Simulation summary

Compound, Space group, Method, Volume [Å³/atom], experiment
Ga2S3, #44, DFT (r2SCAN), 22, "Ga2S3 (Cc): volume = 21.34 Å³/atom (294 K, diffraction)"